Computed values

Sr₃As₂O₈ [R-3m], on the lattice of Sr3Nb2O8 | HSE06@PBE | theoretical minimum direct band gap 5.514 eV
Ga₄P₃Bi [I-42m] | PBEsol | C13 50.21 GPa | C33 109.5 GPa | C44 54.09 GPa | median optical excitation energy 3.402 eV | ν_VRH 0.246 | longitudinal acoustic velocity (polycrystalline average) 4.861 km/s
Mn₃Ir₄Ga [Pmmm], -0.8% biaxial strain in the (001) plane | HSE06 | net spin moment 1.43 μB per atom
La₂Ru₃CoIn₄ [P-4m2] | PET-OMat-S (machine-learned potential) (remark: without LO-TO splitting) | ω_max(Γ) 246 cm^-1
Ba₂Sc₂O₅ [P4/mmm] | revPBE0 | theoretical VBM–CBM gap 3.80 eV
selenium [R-3m], at 1.5 GPa | rev-vdW-DF2 | cell volume per atom 24.4 A^3/atom [measured: Se (P21/c) at ambient pressure: volume = 29.25 Å³/atom (150 K, diffraction)]
nickel digermanide [C2/m], -1.5% uniaxial strain along [100] | r²SCAN | theoretical VBM–CBM gap 0.00 eV
Nb2V2Pt [Pm], Pm order with 55% unlike pairs | PET-MAD-S 1.6 (machine-learned potential) | cell volume per atom 15.6 A^3/atom
Ti₃Si₄C₇ [R3m], +2.4% biaxial strain in the (0001) plane | r²SCAN (remark: doubtful) | CBM effective mass 0.85 m_e
NaLaTi2O6 [P4/mmm], at 7.5 GPa | r²SCAN | cell volume per atom 11.3 A^3/atom
CdGeTeO6 [P312] | PBEsol | static relative permittivity 10.9
TaMoSSe₃ [P3m1] | r²SCAN+rVV10 | average DOS within approximately ±0.2 eV of the Fermi level 0.475 states/eV per atom
CoPdNiSi₆ [P3m1] | MACE-MPA-0 (machine-learned potential) | cell volume per atom 14.2 A^3/atom
PtIn₄ [Im-3m] | r²SCAN (remark: doubtful) | average DOS within approximately ±0.2 eV of the Fermi level 0.505 states/eV per atom
Ba₂Hg₂AsSbF₂ [P4mm] | r²SCAN | theoretical VBM–CBM gap 0.00 eV
Mg₂Zn₄SeTe₅ [P3m1] | LDA | CBM effective mass 0.13 m_e
lead carbonate [Pmmn] | HSE06 | theoretical VBM–CBM gap 4.84 eV [measured: PbCO3 (Pnma): band gap = 4.4 eV]
TiAlMo₅ [Fmm2] | PET-OMAD-S (machine-learned potential) | cell volume per atom 15.2 A^3/atom
Ba₂CuSi₂O₇ [P-42₁m], at 6 GPa | PBEsol | net spin moment 0.08 μB per atom
C₅FeO₅ [C2/c], at 1.5 GPa | rVV10 | CBM effective mass 4.42 m_e
PbTiAs₂O₈ [P-3] | optB86b-vdW | E_form -1.81 eV atom⁻¹
TlPbI₂Br [Pmmm], at 0.5 GPa | r²SCAN | cell volume per atom 41.9 A^3/atom
GaSb₂Se [C2/m], started as P-1 | SevenNet-l3i5 (machine-learned potential) (remark: doubtful: it relaxed to a cell whose proportions differ from the given one's by over 8%) | ΔE (vs. C2/m phase) 1.51 meV per atom
TiVMn₄ [P-3m1] | SevenNet-0 (machine-learned potential) | lowest ω_opt(Γ) (< 0 if imaginary) 78.20 cm^-1